Calculated properties

We ran PBE+D3(BJ) on CdI2-type HfS₂ (ε_biax = -3.6% in the (0001) plane) and found that its lattice constant a is 3.469 Å, its lattice constant c is 5.824 Å, its density is 6.639 g/cm³, its mean distance to the nearest neighbour is 2.509 Å, its shortest distance from Hf to its first shell of neighbours is 2.509 Å and its longest distance from Hf to its first shell of neighbours is 2.509 Å. In the lab, unstrained HfS2 (CdI2 type, P-3m1) shows a = 3.625, c = 5.846 Å. In the lab, unstrained HfS2 (P-3m1) shows a density of 6.03 g/cm³. When orthorhombic ordered Ba₀.₅Sr₀.₅ZrO₃ (space group Amm2, orthorhombic) (ε_[010] = -1.5%, uniaxial) is calculated with PBEsol, the lattice constant a is 8.337 Å, the lattice constant b is 5.795 Å, the lattice constant c is 5.935 Å, the density is 5.830 g/cm³, the mean distance to the nearest neighbour is 2.208 Å and the shortest distance from Sr to its first shell of neighbours is 2.700 Å. When orthorhombic Nb₂Mo₃Co₂Si (space group Ibam, orthorhombic) is calculated with PBE, the lattice constant a is 9.607 Å, the lattice constant b is 9.930 Å and the lattice constant c is 4.916 Å. When a free-standing 2D crystal of ordered PtS₀.₅SeTe₀.₅ is calculated with PBE+D3(BJ), the lattice constant a is 3.771 Å, the mean distance to the nearest neighbour is 2.530 Å and the height between the outermost atoms is 7.720 Å. We ran rev-vdW-DF2 on MoReTe4 (space group C2/m) and found that its lattice constant a is 29.30 Å, its lattice constant b is 3.418 Å, its lattice constant c is 6.209 Å, its density is 8.622 g/cm³, its mean distance to the nearest neighbour is 2.703 Å and its β of the conventional cell is 100.9 °. We ran PBEsol on In2NP (space group P3m1) (+0.8% uniaxial strain along [1-100]) and found that its lattice constant a is 3.838 Å, its lattice constant c is 6.368 Å, its density is 5.648 g/cm³, its mean distance to the nearest neighbour is 2.266 Å, its shortest distance from P to its first shell of neighbours is 2.457 Å and its longest distance from P to its first shell of neighbours is 2.550 Å. When L10 FePt (ε_biax = +0.8% in the (001) plane) is calculated with PBE, the lattice constant a is 2.746 Å, the lattice constant c is 3.741 Å, the density is 14.78 g/cm³, the mean distance to the nearest neighbour is 2.696 Å, the shortest distance from Fe to its first shell of neighbours is 2.696 Å and the longest distance from Fe to its first shell of neighbours is 2.746 Å. Experimentally, unstrained FePt (P4/mmm) has a = 2.722, c = 3.7 Å (diffraction). Experimentally, unstrained FePt (tetraferroplatinum, tetragonal, P4/mmm) has a density of 15.16 g/cm³. When tetragonal GeBiSbSe₄ (space group I-4m2, tetragonal) (at a pressure of 4 GPa) is calculated with PBEsol, the lattice constant a is 5.607 Å, the lattice constant c is 10.91 Å, the density is 6.967 g/cm³, the mean distance to the nearest neighbour is 2.746 Å, the shortest distance from Ge to its first shell of neighbours is 2.672 Å and the longest distance from Ge to its first shell of neighbours is 2.809 Å. We ran r²SCAN on monoclinic WRu₃O₈ (space group P2/m, monoclinic) and found that its lattice constant a is 4.583 Å, its lattice constant b is 3.055 Å, its lattice constant c is 9.207 Å, its density is 7.923 g/cm³, its mean distance to the nearest neighbour is 1.932 Å and its β of the conventional cell is 90.53 °. We ran PBE on a sheet of CdO and found that its lattice constant a is 3.232 Å, its mean distance to the nearest neighbour is 2.286 Å and its height between the outermost atoms is 2.474 Å. We ran PBEsol on orthorhombic ScTaO₄ (space group Cmmm, orthorhombic) (ε_biax = -1.6% in the (001) plane) and found that its lattice constant a is 6.553 Å, its lattice constant b is 6.742 Å, its lattice constant c is 3.143 Å, its density is 6.933 g/cm³, its mean distance to the nearest neighbour is 1.986 Å and its shortest distance from Sc to its first shell of neighbours is 2.064 Å. We ran PBE+U on tetragonal Cs₂BaV₄O₁₂ (space group P4/mmm, tetragonal) and found that its lattice constant a is 8.233 Å and its lattice constant c is 5.791 Å. We ran PBE on FeCoNi (space group I4mm) and found that its lattice constant a is 2.868 Å, its lattice constant c is 8.307 Å, its density is 8.434 g/cm³ and its mean distance to the nearest neighbour is 2.424 Å. We ran PBE on cubic CsCdCl₃ and found that its lattice constant a is 5.325 Å, its density is 3.868 g/cm³, its mean distance to the nearest neighbour is 2.883 Å, its shortest distance from Cl to its first shell of neighbours is 2.662 Å and its longest distance from Cl to its first shell of neighbours is 2.662 Å. When CsCdCl3 (Pm-3m) is measured, a = 5.2 Å (diffraction). When CsCdCl3 (P63/mmc) is measured, the density is 3.96 g/cm³ (single crystal, measured density). When orthorhombic TiWSi₄ (space group F222, orthorhombic) (ε_biax = -0.8% in the (001) plane) is calculated with PBEsol, the lattice constant a is 4.616 Å, the lattice constant b is 8.128 Å, the lattice constant c is 8.588 Å, the density is 7.092 g/cm³, the mean distance to the nearest neighbour is 2.511 Å and the shortest distance from Ti to its first shell of neighbours is 2.543 Å. We ran PBE on hexagonal CaAgAs (space group P-62m, hexagonal) and found that its lattice constant a is 7.252 Å, its lattice constant c is 4.303 Å, its density is 5.665 g/cm³ and its mean distance to the nearest neighbour is 2.846 Å. Experimentally, CaAgAs (P-62m) has a = 7.204, c = 4.27 Å (hexagonal P-62m, powder XRD).